{"formula": "scheelite-type barium molybdate", "sg": "I4_1/a", "xc": "DFT-HSE06", "calculated VBM–CBM gap [eV]": 5.59, "observed": "band gap = 4.43 eV (Urbach fit of absorption edge)"}
{"formula": "Zn3BN3", "sg": "P6_3/m", "xc": "DD-r2SCANH with spin-orbit coupling", "calculated VBM–CBM gap [eV]": 2.66}
{"formula": "Rb2GeCl4", "sg": "P2_12_12", "xc": "r2SCAN+rVV10", "calculated VBM–CBM gap [eV]": 3.50}
{"formula": "Ag2SO2", "sg": "P213", "xc": "DFT-HSE06", "calculated VBM–CBM gap [eV]": 1.95}
{"formula": "Ba7AgAl17Se32 (barium silver aluminum selenide)", "sg": "P1", "xc": "DFT-HSE06", "calculated VBM–CBM gap [eV]": 2.65}
{"formula": "Lu4Ta11ReO36 (lutetium tantalum rhenium oxide)", "sg": "P1", "xc": "r2SCANh", "calculated VBM–CBM gap [eV]": 1.52}
{"formula": "Ca4Bi9CdSbO30", "sg": "P3", "xc": "HSEsol", "calculated VBM–CBM gap [eV]": 2.69}
{"formula": "LiBiO3", "sg": "Pnna", "xc": "DD-r2SCANH with spin-orbit coupling", "calculated VBM–CBM gap [eV]": 3.02, "observed": "LiBiO3 (Pccn): optical gap = 1.63 eV (diffuse reflectance)"}
{"formula": "alpha-LiSiON", "xc": "DD-RSH-CAM", "calculated VBM–CBM gap [eV]": 8.86}
{"formula": "Sr3Lu4O9", "sg": "R32", "xc": "DFT-HSE06", "calculated VBM–CBM gap [eV]": 4.71}
{"formula": "CsCuWS4 (cesium copper tungsten sulfide)", "sg": "I-4", "xc": "HSE06+D3", "calculated VBM–CBM gap [eV]": 2.66}
{"formula": "BiScCrO7 (bismuth scandium chromium oxide)", "sg": "P-3", "xc": "r2SCAN+rVV10", "calculated VBM–CBM gap [eV]": 1.27}
{"formula": "Be2B2O5", "sg": "P2_1", "xc": "HSEsol", "calculated VBM–CBM gap [eV]": 10.11}
{"formula": "ordered Hg0.5Zn0.5SiAs2", "sg": "I-4", "xc": "HSE06 with spin-orbit coupling", "calculated VBM–CBM gap [eV]": 1.41}
{"formula": "calcium gallate (CaGa2O4)", "sg": "Fd-3m", "xc": "DFT-r2SCAN", "calculated VBM–CBM gap [eV]": 3.48}
{"formula": "monoclinic Cu2GeS3", "sg": "Cc", "xc": "HSEsol", "calculated VBM–CBM gap [eV]": 1.38, "observed": "band gap = 1.59 eV (exciton photoluminescence)"}
{"formula": "Ho2Ni12As7", "sg": "P-6", "xc": "DFT-r2SCAN", "remark": "4f levels left out", "calculated VBM–CBM gap [eV]": 0.00}
{"formula": "Ag7MnGaSn3Te4Se8", "sg": "P1", "xc": "DFT-HSE06", "calculated VBM–CBM gap [eV]": 1.04}
{"formula": "RbY3(CN2)5", "sg": "P2_1/m", "xc": "DFT-r2SCAN", "calculated VBM–CBM gap [eV]": 2.82}
{"formula": "CuAl2PS2", "sg": "I-4m2", "xc": "DFT-r2SCAN", "calculated VBM–CBM gap [eV]": 1.48}
{"formula": "lithium iron(III) oxide (LiFeO2)", "sg": "Fd-3m", "xc": "r2SCANh", "calculated VBM–CBM gap [eV]": 1.80}
{"formula": "AgInS2", "sg": "R-3m", "xc": "DFT-r2SCAN", "calculated VBM–CBM gap [eV]": 0.40, "observed": "AgInS2 (orthorhombic): band gap = 1.98 eV (bulk value)"}
{"formula": "NaSnSbO3", "sg": "P2_13", "xc": "DFT-r2SCAN", "calculated VBM–CBM gap [eV]": 1.79}
{"formula": "MgScReN4 (magnesium scandium rhenium nitride)", "sg": "P4_122", "xc": "HSEsol", "calculated VBM–CBM gap [eV]": 2.73}